Simulation summary

According to DFT-PBEsol, Al4 N1 Sb3 [I-42m] (+3% uniaxial strain parallel to [110]) (remark: without LO-TO splitting) has a highest zone-center phonon of 553 cm⁻¹. At the PET-OMAD-S (machine-learned potential) level, ordered Na0.5Li0.5BeSb [P-3m1] (uniaxially strained by +3.6% along [11-20], zero transverse strain) (remark: without LO-TO splitting) shows a highest zone-center phonon of 454 cm⁻¹. At the DFT-PBEsol level, Al2 As3 B3 Sb2 [Imm2] (under 4 GPa) (remark: without LO-TO splitting) shows a highest zone-center phonon of 620 cm⁻¹. At the MACE-MPA-0 (machine-learned potential) level, ordered Mg0.5Hg0.5Se0.75Te0.25 [R3m] ((11-20) in-plane biaxial strain of +2%, no out-of-plane cell relaxation) (remark: without LO-TO splitting) shows a highest zone-center phonon of 275 cm⁻¹. At the rVV10 level, Al1 Si1 Te3 [P-31m] (with the lattice vectors of InSiTe3) (remark: without LO-TO splitting) shows a highest zone-center phonon of 465 cm⁻¹. At the hybrid DFT (HSE06) level, Te1 Ti5 [Cmmm] (under 4 GPa) (remark: without LO-TO splitting) shows a highest zone-center phonon of 307 cm⁻¹. According to PET-OMAD-S (machine-learned potential), Sn2CGe [I-42d] (remark: without LO-TO splitting) has a highest zone-center phonon of 552 cm⁻¹. According to GAM, B1 Ga1 In1 P3 [P6_3mc] (remark: without LO-TO splitting) has a highest zone-center phonon of 722 cm⁻¹. According to hybrid DFT (HSE06), As1 Sn2 Te1 [R-3m] (remark: without LO-TO splitting) has a highest zone-center phonon of 140 cm⁻¹. At the r²SCAN+D3(BJ)-ATM level, lanthanum niobate [P2/c] (with the lattice vectors of LuNbO4) (remark: without LO-TO splitting) shows a highest zone-center phonon of 862 cm⁻¹. When unstrained LaNbO4 (monoclinic fergusonite, C2/c) is measured, the highest zone-centre phonon is 803.4 cm⁻¹ (powder, 300 K, Raman spectroscopy). According to DFT (r2SCAN), As2 Ba2 Mn1 O2 Zn2 [I4/mmm] ((001) plane strained biaxially by +0.5%) (remark: without LO-TO splitting) has a highest zone-center phonon of 384 cm⁻¹. At the DFT-PBEsol level, Au2As [Fm-3m] (remark: without LO-TO splitting) shows a highest zone-center phonon of 119 cm⁻¹.